First-principles data

PBE+U predicts that Ca3ZnF8 (space group Cmmm) (-2.4% isotropic strain within the (100) plane) has a calculated lowest direct bandgap of 6.511 eV. Experimentally, In2O3 (Ia-3) has a band gap of 2.61 eV. HSE06@PBE predicts that corundum-type In2O3 (space group R-3c) has a calculated lowest direct bandgap of 2.652 eV. HSE06@PBE predicts that anti-Ruddlesden-Popper Ca4Sb2O (space group I4/mmm) has a calculated lowest direct bandgap of 2.069 eV. GW (G₀W₀@PBE) predicts that YSeH (space group P-6m2) (uniaxially strained by -1.2% along [11-20]) has a calculated lowest direct bandgap of 2.924 eV. HSE predicts that tetragonal PbTiO3 (space group P4mm) has a calculated lowest direct bandgap of 3.928 eV. revTPSS predicts that ScGe2SbTe5 (space group P3m1) has a calculated lowest direct bandgap of 0.458 eV. PBE0@PBE gives InGa3PAs3 (space group Pm) (-1.5% uniaxial strain along [010]) a calculated lowest direct bandgap of 1.587 eV. HSE gives YIn2GaO6 (space group R3) (-1% uniaxial strain along [1-100]) a calculated lowest direct bandgap of 3.686 eV. r2SCAN+rVV10 gives FePS3 (space group C2/m) (remark: not the ground state) a calculated lowest direct bandgap of 1.112 eV. Measurements on unstrained BeO (P63mc) find a band gap of 10.6 eV. HSE06@PBE predicts that bromellite (BeO) (+0.5% isotropic strain within the (0001) plane) has a calculated lowest direct bandgap of 9.394 eV. GGA-PBE predicts that SnSiO4 (space group C2) (-1% uniaxial strain along [001]) has a calculated lowest direct bandgap of 2.915 eV. GGA-PBE predicts that antifluorite Rb2S (space group Fm-3m) has a calculated lowest direct bandgap of 2.300 eV. PBE0@PBE predicts that PbCdGeTe4 (space group I-4) has a calculated lowest direct bandgap of 1.975 eV. Experimentally, unstrained ScPb2NbO6 (alloy, Pm-3m) has a band gap of 3.2 eV (optical absorption edge). HSEsol predicts that ScPb2NbO6 (space group Amm2) (+2% biaxial strain in the (100) plane, other dimensions held) has a calculated lowest direct bandgap of 3.862 eV. GGA-PBEsol gives cubic BaCl2 (space group Fm-3m) a calculated lowest direct bandgap of 5.501 eV. In the lab, unstrained PbTe (rocksalt, Fm-3m) shows a smallest direct gap of 0.32 eV (300 K, direct). WC gives rock-salt PbTe (space group Fm-3m) (+1% (001) biaxial strain, out-of-plane dimension fixed) a calculated lowest direct bandgap of 0.676 eV. WC gives HfZrO4 (space group P-4m2) (+2.4% isotropic strain within the (001) plane) a calculated lowest direct bandgap of 3.815 eV. Experimentally, In0.5Ga0.5N (alloy, wurtzite, P63mc) has a band gap of 1.75 eV (film, 295 K, optical absorption). HSE06@PBE predicts that InGaN2 (space group P-4m2) (-1% uniaxial strain along [100]) has a calculated lowest direct bandgap of 1.123 eV. AM05 gives HfZrGe2O8 (space group C2/m) (+1% uniaxial strain along [010]) a calculated lowest direct bandgap of 1.274 eV. HSE gives Rb3LiGe4 (space group Pnma) (on the lattice of K3LiGe4) a calculated lowest direct bandgap of 1.835 eV. PBE+D3(BJ) gives PbMgSSe (space group P-6m2) (at the lattice parameters of PbCdSSe) a calculated lowest direct bandgap of 1.517 eV. HSE predicts that AgBiS2 (space group P3m1) has a calculated lowest direct bandgap of 2.177 eV. r²SCAN predicts that Pb2HfSnO6 (space group P4mm) has a calculated lowest direct bandgap of 3.116 eV. HSE06@PBE predicts that GeBiSb3Te7 (space group P3m1) (+3% (0001) biaxial strain, out-of-plane dimension fixed) (remark: doubtful: the step to a band edge, which was taken from another method's bands, may not hold here) has a calculated lowest direct bandgap of 0.372 eV.